PBE+D3 gives ordered SnSe₀.₂₅S₁.₇₅ (P3m1) a bulk modulus B_0 of 33 GPa.

DFT-PBEsol predicts that rock-salt SrSe (Fm-3m) has a bulk modulus B_0 of 45 GPa. Experiment gives it a bulk modulus of 45.2 GPa (powder).

SevenNet-0 (machine-learned potential) predicts that Ni3Sn2Sb2 (C2/m) has a bulk modulus B_0 of 73 GPa.

DFT-r2SCAN predicts that ordered AlSb₀.₂₅As₀.₇₅ (P-43m) has a bulk modulus B_0 of 70 GPa.